Relaxed structures from a DFT study of Co on As's site in As2Te3 (C2/m)

They can include metastable forms and reference structures, such as a clean host or a free molecule. Learned potentials proposed many of the starting structures, and made any amorphous part.

A periodic cell (19 As, 1 Co and 30 Te atoms, charge -2, net moment 2 μB), relaxed in DD-RSH-CAM:
50
Lattice="-0.8559 0 9.9521 7.3066 -10.0542 0.0239 7.3066 10.0542 0.0239" pbc="T T T"
Te 5.493 -2.024 0.215
Te 5.471 2.053 0.25
Te 5.41 -6.125 0.29
Te 12.624 -0.024 0.413
Te 5.355 6.083 0.384
As 2.956 1.997 1.318
As 10.202 4.009 1.328
As 3.01 -1.993 1.383
As 10.146 -3.865 1.553
As 10.118 -0.085 1.562
Te 7.419 -4.144 2.8
Te 7.389 0.053 2.779
Te 7.592 4.111 2.924
Te 7.691 -8.088 2.98
Te 7.74 8.021 2.992
Te 3.954 -4.066 3.439
Te 3.982 -0.021 3.407
Te 11.005 1.948 3.421
Te 10.749 -2.015 3.452
Te 3.839 4.074 3.457
As 7.864 -2.038 4.341
As 8.556 2.077 4.318
As 8.71 -6.091 4.443
As 1.526 -0.026 4.39
As 8.845 6.084 4.503
As 5.242 -2.025 5.39
As 5.06 2.105 5.523
As 5.034 -6.057 5.612
As 12.39 -0.007 5.742
As 5.045 6.032 5.671
Te 2.668 2.025 6.59
Te 9.924 3.965 6.627
Te 9.92 -3.991 6.686
Te 2.655 -1.999 6.685
Te 9.936 -0.048 6.664
Te 6.169 -4.059 7.014
Te 6.075 0.021 7
Te 6.158 4.063 7.085
Te 6.13 -8.074 7.159
Te 6.109 8.036 7.188
As 3.64 -3.941 8.459
Co 3.69 0.027 8.457
As 10.826 -1.986 8.605
As 10.854 1.933 8.629
As 3.585 4.122 8.624
Te 8.374 -6.138 9.67
Te 8.302 -2.034 9.699
Te 1.21 -0.037 9.71
Te 8.332 2.047 9.665
Te 8.444 6.075 9.681

A periodic cell (19 As, 1 Co and 30 Te atoms, charge -1, net moment 3 μB), relaxed in DD-RSH-CAM:
50
Lattice="-0.8559 0 9.9521 7.3066 -10.0542 0.0239 7.3066 10.0542 0.0239" pbc="T T T"
Te 5.428 -2.019 0.284
Te 5.429 2.021 0.287
Te 5.396 -6.069 0.36
Te 5.396 6.069 0.365
Te 12.678 0 0.458
As 10.176 -3.99 1.435
As 2.93 -1.993 1.401
As 10.15 -0.002 1.402
As 2.932 1.995 1.402
As 10.177 3.986 1.434
Te 7.374 0.002 2.608
Te 7.482 -4.094 2.72
Te 7.487 4.091 2.727
Te 7.62 -8.04 2.916
Te 7.622 8.035 2.917
Te 3.784 -4.095 3.416
Te 10.848 -1.981 3.421
Te 3.836 0 3.405
Te 10.856 1.975 3.418
Te 3.777 4.093 3.413
As 8.344 -2.005 4.135
As 8.353 2.002 4.138
As 1.387 -0.003 4.348
As 8.64 -6.039 4.36
As 8.647 6.035 4.364
As 5.062 -2.049 5.57
As 5.066 2.052 5.573
As 5.232 -6.036 5.747
As 5.246 6.038 5.756
As 12.675 -0.001 5.865
Te 2.652 -2.046 6.601
Te 10.19 -0.003 6.608
Te 2.654 2.047 6.602
Te 10.1 -3.959 6.651
Te 10.091 3.956 6.652
Te 6.212 -3.982 7.131
Te 5.994 0.001 7.064
Te 6.217 3.979 7.139
Te 6.291 -8.011 7.311
Te 6.297 8.012 7.317
Co 3.573 0.001 8.488
As 3.629 -4.063 8.603
As 10.907 -1.986 8.593
As 10.905 1.981 8.589
As 3.629 4.065 8.604
Te 8.382 -2.026 9.602
Te 8.38 2.022 9.604
Te 8.411 -6.059 9.67
Te 1.103 -0.001 9.75
Te 8.411 6.055 9.671

A periodic cell (20 As and 30 Te atoms), relaxed in HSE06:
50
Lattice="-0.8559 0 9.9521 7.3066 -10.0542 0.0239 7.3066 10.0542 0.0239" pbc="T T T"
Te 5.372 -6.039 0.341
Te 5.366 -2.013 0.334
Te 5.377 2.012 0.344
Te 12.674 -0.001 0.376
Te 5.392 6.038 0.352
As 10.225 -4.003 1.442
As 2.875 -2.011 1.407
As 10.165 -0.009 1.393
As 2.883 2.037 1.414
As 10.219 4.01 1.474
Te 7.517 -4.028 2.735
Te 7.544 -8.045 2.792
Te 7.493 0 2.752
Te 7.552 4.031 2.814
Te 7.555 8.037 2.835
Te 3.725 -4.036 3.371
Te 10.949 -2.017 3.4
Te 3.711 0.008 3.389
Te 10.981 1.989 3.401
Te 3.688 4.032 3.375
As 8.538 -6.019 4.233
As 8.486 -2.014 4.212
As 8.525 1.992 4.243
As 1.27 0.008 4.254
As 8.593 6.025 4.286
As 5.188 -6.029 5.759
As 5.189 -2.002 5.764
As 12.567 0.004 5.817
As 5.227 2 5.77
As 5.25 6.03 5.782
Te 10.1 -4.025 6.637
Te 2.741 -2.018 6.614
Te 10.109 -0.015 6.619
Te 2.779 2.028 6.62
Te 10.046 4.01 6.643
Te 6.234 -8.022 7.243
Te 6.2 -4.022 7.219
Te 6.216 -0.009 7.229
Te 6.243 4.011 7.238
Te 6.258 8.034 7.26
As 3.539 -4.016 8.582
As 10.893 -2.009 8.599
As 3.563 0.018 8.599
As 10.867 2.002 8.607
As 3.562 4.022 8.57
Te 8.389 -2.021 9.645
Te 8.388 -6.037 9.661
Te 1.073 0.003 9.667
Te 8.377 2.01 9.667
Te 8.372 6.03 9.697

A periodic cell (20 As and 30 Te atoms), relaxed in DD-RSH-CAM:
50
Lattice="-0.8559 0 9.9521 7.3066 -10.0542 0.0239 7.3066 10.0542 0.0239" pbc="T T T"
Te 5.413 -2.022 0.282
Te 5.419 2.02 0.289
Te 5.379 -6.053 0.369
Te 5.393 6.049 0.376
Te 12.688 -0.002 0.467
As 2.906 -2.029 1.417
As 10.142 -0.01 1.44
As 2.909 2.045 1.424
As 10.172 -3.974 1.451
As 10.158 3.96 1.468
Te 7.41 -0.002 2.623
Te 7.51 -4.077 2.746
Te 7.524 4.078 2.785
Te 7.658 -8.05 2.903
Te 7.667 8.044 2.929
Te 3.821 -4.081 3.38
Te 10.86 -1.982 3.44
Te 3.86 0.006 3.394
Te 10.869 1.964 3.437
Te 3.791 4.079 3.372
As 8.358 -1.993 4.171
As 8.37 1.981 4.184
As 8.653 -6.034 4.316
As 1.443 -0.002 4.379
As 8.696 6.048 4.355
As 5.063 -2.035 5.647
As 5.089 2.019 5.663
As 5.245 -6.053 5.762
As 5.302 6.052 5.787
As 12.714 -0.004 5.879
Te 10.134 -3.967 6.641
Te 2.625 -2.043 6.584
Te 10.213 -0.009 6.613
Te 2.65 2.047 6.598
Te 10.088 3.956 6.651
Te 6.132 -0.012 7.082
Te 6.182 -4 7.164
Te 6.213 3.986 7.19
Te 6.304 -8.016 7.34
Te 6.326 8.022 7.36
As 3.556 -4.104 8.578
As 10.916 -1.979 8.625
As 3.609 0.011 8.604
As 10.907 1.97 8.626
As 3.575 4.095 8.565
Te 8.377 -2.005 9.609
Te 8.37 1.992 9.623
Te 8.376 -6.021 9.682
Te 1.092 0.002 9.728
Te 8.364 6.019 9.705

A periodic cell (19 As, 1 Co and 30 Te atoms, charge -1, net moment 3 μB), relaxed in HSE06:
50
Lattice="-0.8559 0 9.9521 7.3066 -10.0542 0.0239 7.3066 10.0542 0.0239" pbc="T T T"
Te 5.381 1.967 0.202
Te 5.421 -1.993 0.255
Te 5.394 -6.066 0.385
Te 5.37 6.05 0.35
Te 12.677 -0.007 0.472
As 10.156 -3.948 1.438
As 2.964 -2.041 1.394
As 10.178 0.023 1.417
As 2.927 1.962 1.356
As 10.188 3.985 1.423
Te 7.369 -0.009 2.571
Te 7.459 4.077 2.679
Te 7.501 -4.089 2.756
Te 7.611 8.031 2.894
Te 7.637 -8.06 2.952
Te 3.733 -4.115 3.394
Te 10.827 -1.96 3.411
Te 3.817 -0.036 3.391
Te 10.795 1.978 3.432
Te 3.8 4.087 3.444
As 8.333 -1.991 4.132
As 8.291 1.995 4.102
As 1.388 -0.026 4.343
As 8.6 6.024 4.312
As 8.686 -6.088 4.401
As 5.019 2.058 5.535
As 5.097 -2.054 5.614
As 5.19 6.035 5.73
As 5.398 -6.074 5.842
As 12.757 0 5.906
Te 2.698 -2.056 6.634
Te 10.275 0.011 6.617
Te 2.632 2.012 6.583
Te 10.237 3.945 6.639
Te 10.069 -3.939 6.665
Te 5.886 0.005 7.126
Te 6.171 3.979 7.085
Te 6.27 -3.965 7.197
Te 6.291 7.982 7.323
Te 6.369 -8.051 7.416
Co 3.551 -0.033 8.468
As 3.651 -4.075 8.608
As 10.902 -1.979 8.594
As 10.922 1.989 8.613
As 3.6 4.076 8.624
Te 8.396 -2.007 9.619
Te 8.414 2.012 9.575
Te 8.405 -6.051 9.703
Te 1.167 -0.023 9.709
Te 8.443 6.03 9.653

A periodic cell (19 As, 1 Co and 30 Te atoms), relaxed in r2SCAN+rVV10:
50
Lattice="-0.8559 0 9.9521 7.3066 -10.0542 0.0239 7.3066 10.0542 0.0239" pbc="T T T"
Te 5.331 -1.821 0.181
Te 5.338 1.823 0.188
Te 5.429 -6.007 0.378
Te 12.729 -0.001 0.413
Te 5.431 6.003 0.372
As 10.209 -3.996 1.4
As 2.883 -1.987 1.405
As 2.886 1.987 1.402
As 10.206 3.999 1.402
As 10.231 0.001 1.464
Te 7.462 -4.032 2.732
Te 7.459 0 2.741
Te 7.458 4.029 2.731
Te 7.498 -8.034 2.794
Te 7.495 8.034 2.794
Te 3.733 -4.017 3.433
Te 3.679 -0.001 3.409
Te 3.737 4.012 3.436
Te 10.949 -2.021 3.458
Te 10.947 2.021 3.459
As 8.446 -2.029 4.221
As 1.19 -0.001 4.237
As 8.443 2.025 4.221
As 8.555 -6.07 4.289
As 8.552 6.066 4.286
As 5.169 -2.092 5.595
As 5.165 2.086 5.596
As 5.236 -6.04 5.748
As 5.233 6.042 5.745
As 12.574 0.001 5.791
Te 10.078 -4.017 6.663
Te 10.133 0 6.688
Te 10.081 4.016 6.665
Te 2.804 -1.853 6.769
Te 2.794 1.852 6.761
Te 6.254 -3.999 7.179
Te 5.843 -0.007 7.236
Te 6.252 3.999 7.173
Te 6.265 -8.034 7.253
Te 6.267 8.034 7.251
Co 3.62 0.005 8.427
As 3.61 -4.026 8.576
As 10.932 -2.005 8.597
As 10.932 2.007 8.599
As 3.61 4.021 8.573
Te 8.391 -6.038 9.648
Te 1.325 -0.004 9.566
Te 8.39 6.036 9.647
Te 8.412 -2.003 9.653
Te 8.411 2 9.652

A periodic cell (19 As, 1 Co and 30 Te atoms, charge -1, net moment 3 μB), relaxed in DD-RSH-CAM:
50
Lattice="-0.8559 0 9.9521 7.3066 -10.0542 0.0239 7.3066 10.0542 0.0239" pbc="T T T"
Te 5.428 -2.005 0.284
Te 5.43 2.007 0.287
Te 5.394 -6.066 0.358
Te 5.394 6.065 0.362
Te 12.666 0 0.453
As 10.181 -3.998 1.431
As 2.932 -1.993 1.396
As 10.147 -0.002 1.409
As 2.936 1.995 1.397
As 10.182 3.994 1.432
Te 7.389 0.001 2.62
Te 7.482 -4.096 2.72
Te 7.486 4.095 2.727
Te 7.6 -8.039 2.884
Te 7.603 8.036 2.888
Te 3.767 -4.091 3.413
Te 10.85 -1.984 3.42
Te 3.796 0 3.397
Te 10.857 1.978 3.417
Te 3.762 4.088 3.409
As 8.351 -2.013 4.149
As 8.358 2.01 4.151
As 8.623 -6.048 4.349
As 1.342 -0.001 4.312
As 8.629 6.046 4.354
As 5.104 -2.057 5.588
As 5.108 2.057 5.591
As 5.24 -6.043 5.759
As 12.655 -0.001 5.846
As 5.252 6.045 5.766
Te 2.693 -2.023 6.612
Te 10.177 -0.003 6.617
Te 2.695 2.024 6.613
Te 10.105 -3.969 6.651
Te 10.097 3.967 6.654
Te 6.008 0 7.089
Te 6.23 -3.986 7.155
Te 6.234 3.982 7.161
Te 6.285 -8.027 7.307
Te 6.291 8.028 7.312
Co 3.587 0.001 8.491
As 3.626 -4.054 8.6
As 10.894 -1.99 8.6
As 10.892 1.987 8.596
As 3.627 4.055 8.598
Te 8.372 -2.017 9.609
Te 8.37 2.013 9.612
Te 8.409 -6.054 9.661
Te 1.117 -0.002 9.728
Te 8.409 6.05 9.663

A periodic cell (19 As, 1 Co and 30 Te atoms, charge -2, net moment 2 μB), relaxed in DD-RSH-CAM:
50
Lattice="-0.8559 0 9.9521 7.3066 -10.0542 0.0239 7.3066 10.0542 0.0239" pbc="T T T"
Te 5.384 -2.035 0.286
Te 5.397 2.027 0.274
Te 5.381 -6.086 0.407
Te 5.403 6.083 0.394
Te 12.661 0.002 0.52
As 2.887 -1.99 1.391
As 10.109 -0.01 1.405
As 2.898 1.996 1.361
As 10.059 -3.977 1.488
As 10.015 3.966 1.515
Te 7.306 -0.016 2.472
Te 7.489 -4.108 2.688
Te 7.473 4.086 2.704
Te 7.623 -8.012 2.955
Te 7.618 8.037 2.971
Te 3.84 0.005 3.3
Te 3.791 -4.105 3.376
Te 10.756 -1.957 3.423
Te 10.725 1.942 3.436
Te 3.806 4.097 3.355
As 8.22 -1.992 4.064
As 8.19 1.962 4.078
As 1.404 0.021 4.328
As 8.792 -6.204 4.539
As 8.791 6.245 4.578
As 5.065 -2.082 5.488
As 5.065 2.071 5.5
As 5.332 -6.049 5.793
As 5.358 6.053 5.796
As 12.86 0.004 5.937
Te 2.599 -2.058 6.441
Te 2.597 2.077 6.436
Te 10.194 -3.924 6.601
Te 10.352 -0.002 6.554
Te 10.171 3.92 6.611
Te 6.238 -3.927 7.111
Te 5.738 -0.01 7.086
Te 6.253 3.922 7.111
Te 6.41 -7.981 7.396
Te 6.428 7.99 7.395
As 10.918 -1.975 8.609
Co 3.625 -0.004 8.636
As 10.905 1.991 8.626
As 3.637 -4.143 8.71
As 3.668 4.133 8.686
Te 8.377 -2.004 9.53
Te 8.362 1.997 9.548
Te 8.403 -6.009 9.64
Te 1.109 -0.008 9.684
Te 8.375 6.005 9.664

A periodic cell (19 As, 1 Co and 30 Te atoms, charge -2, net moment 2 μB), relaxed in DD-RSH-CAM:
50
Lattice="-0.8559 0 9.9521 7.3066 -10.0542 0.0239 7.3066 10.0542 0.0239" pbc="T T T"
Te 5.398 -2.001 0.273
Te 5.401 2 0.276
Te 5.363 -6.073 0.388
Te 5.365 6.075 0.397
Te 12.655 0.002 0.532
As 10.12 -3.997 1.432
As 2.911 -2.002 1.394
As 10.103 0 1.421
As 2.911 2.005 1.391
As 10.118 3.998 1.425
Te 7.284 -0.001 2.498
Te 7.401 -4.132 2.664
Te 7.408 4.133 2.677
Te 7.565 -8.045 2.886
Te 7.566 8.043 2.892
Te 3.705 -4.116 3.373
Te 10.723 -1.969 3.441
Te 3.771 -0.001 3.359
Te 10.726 1.966 3.435
Te 3.699 4.116 3.375
As 8.2 -2.003 4.053
As 8.204 2.004 4.055
As 8.562 -6.039 4.311
As 1.336 0.001 4.312
As 8.572 6.044 4.319
As 5.147 -2.09 5.627
As 5.155 2.09 5.638
As 5.446 -6.088 5.878
As 5.45 6.08 5.882
As 12.863 -0.004 5.979
Te 10.254 -3.933 6.609
Te 2.689 -2.069 6.565
Te 10.348 -0.003 6.571
Te 2.695 2.069 6.571
Te 10.25 3.927 6.606
Te 6.019 -0.002 7.072
Te 6.293 -3.938 7.214
Te 6.3 3.939 7.225
Te 6.42 -8.022 7.46
Te 6.422 8.018 7.462
Co 3.557 -0.001 8.445
As 3.625 -4.098 8.593
As 10.912 -1.973 8.624
As 10.913 1.967 8.622
As 3.631 4.096 8.6
Te 8.366 -1.998 9.548
Te 8.366 1.991 9.55
Te 8.394 -6.016 9.632
Te 8.391 6.014 9.63
Te 1.084 -0.002 9.714

A periodic cell (19 As, 1 Co and 30 Te atoms), relaxed in r2SCAN+rVV10:
50
Lattice="-0.8559 0 9.9521 7.3066 -10.0542 0.0239 7.3066 10.0542 0.0239" pbc="T T T"
Te 5.334 -1.808 0.14
Te 5.339 1.813 0.147
Te 5.433 -6.01 0.372
Te 12.737 0 0.419
Te 5.434 6.006 0.367
As 10.208 -3.971 1.399
As 2.896 -1.995 1.395
As 2.899 1.994 1.393
As 10.206 3.976 1.4
As 10.238 0.001 1.463
Te 7.464 -0.001 2.743
Te 7.475 -4.033 2.758
Te 7.471 4.028 2.755
Te 7.555 -8.037 2.86
Te 7.55 8.036 2.857
Te 3.778 -4.04 3.45
Te 3.756 -0.002 3.415
Te 10.956 -2.009 3.465
Te 10.954 2.009 3.463
Te 3.782 4.031 3.454
As 8.453 -2.025 4.227
As 8.45 2.021 4.227
As 8.609 -6.063 4.33
As 1.279 -0.003 4.291
As 8.605 6.058 4.325
As 5.09 -2.072 5.549
As 5.086 2.067 5.546
As 5.189 -6.036 5.721
As 5.183 6.038 5.716
As 12.585 0 5.78
Te 10.042 -4 6.68
Te 10.146 0 6.692
Te 10.047 4 6.681
Te 2.745 -1.87 6.758
Te 2.736 1.868 6.751
Te 6.213 -3.994 7.129
Te 6.209 3.993 7.119
Te 6.255 -8.03 7.241
Te 5.801 -0.005 7.219
Te 6.255 8.028 7.239
Co 3.577 0.005 8.407
As 3.619 -4.037 8.573
As 10.946 -2 8.594
As 10.946 2.003 8.595
As 3.618 4.034 8.57
Te 1.302 -0.004 9.582
Te 8.39 -6.036 9.667
Te 8.414 -1.995 9.654
Te 8.413 1.992 9.653
Te 8.39 6.034 9.664

A periodic cell (20 As and 30 Te atoms), relaxed in DD-RSH-CAM:
50
Lattice="-0.8559 0 9.9521 7.3066 -10.0542 0.0239 7.3066 10.0542 0.0239" pbc="T T T"
Te 5.419 -2.022 0.302
Te 5.401 2.021 0.271
Te 5.386 -6.047 0.391
Te 5.375 6.056 0.351
Te 12.685 0.009 0.454
As 10.162 -3.951 1.439
As 2.918 -2.061 1.411
As 10.148 0.029 1.432
As 2.901 2.007 1.386
As 10.162 3.992 1.421
Te 7.395 -0.008 2.61
Te 7.448 4.069 2.679
Te 7.506 -4.072 2.77
Te 7.584 8.064 2.83
Te 7.621 -8.054 2.886
Te 3.696 -4.082 3.381
Te 10.871 -1.958 3.42
Te 3.814 -0.025 3.394
Te 10.824 1.999 3.437
Te 3.792 4.071 3.406
As 8.318 2.004 4.139
As 8.377 -1.987 4.176
As 8.531 6.021 4.24
As 8.644 -6.038 4.312
As 1.371 -0.007 4.318
As 5.044 2.044 5.616
As 5.135 -2.009 5.682
As 5.178 6.044 5.714
As 5.365 -6.053 5.824
As 12.698 0.014 5.873
Te 2.698 -2.056 6.608
Te 10.2 0.022 6.611
Te 2.627 2.023 6.602
Te 10.185 3.981 6.621
Te 10.039 -3.96 6.651
Te 6.144 0.03 7.077
Te 6.162 4.011 7.119
Te 6.251 -3.974 7.232
Te 6.271 8.001 7.295
Te 6.336 -8.039 7.389
As 3.595 -0.016 8.546
As 3.6 -4.07 8.556
As 10.903 -1.968 8.598
As 10.914 1.997 8.614
As 3.559 4.082 8.566
Te 8.368 -1.995 9.628
Te 8.373 2.009 9.588
Te 8.386 6.023 9.648
Te 8.364 -6.027 9.703
Te 1.09 -0.01 9.698
